Calculated properties

According to PBE+D3(BJ), ReMoS4 (space group No. 51) has a formation energy of -0.73 eV per atom.
According to MACE-MPA-0 (machine-learned potential), ZrTiO4 (space group C2) has a volume of 13.5 Å³ per atom.
At the DFT (PBEsol) level, AlSc2InO6 (space group No. 146) shows a mean electron effective mass of 0.46 electron masses.
According to DFT (PBEsol), orthorhombic NiGe (space group Pnma) has a formation energy of -0.38 eV per atom.
According to DFT (PBE), chalcopyrite GaAgSe2(110) surface (6.4 Å thick film) has an ionization potential of 5.74 eV.
According to r2SCAN meta-GGA, the Ge_Si defect in SrSi2 (space group No. 213) (sublattice concentration 1/16) has a lattice constant a of 6.557 Å, a mean distance from the doped site to its 3 nearest neighbours of 2.461 Å and a change in volume per atom of 0.591 %.
According to DFT (PBE), Bi substituting for Te (site 3 of 3) in Hf2SeTe3 (space group P3m1) (1 in 12) has a density of states within about 0.4 eV of the Fermi level of 0.468 states/eV per atom.
In experiments on Co3W (P63/mmc), the volume is 11.69 Å³/atom (diffraction). At the MACE-MPA-0 (machine-learned potential) level, D019 Co3W (space group No. 194) shows a volume of 11.6 Å³ per atom.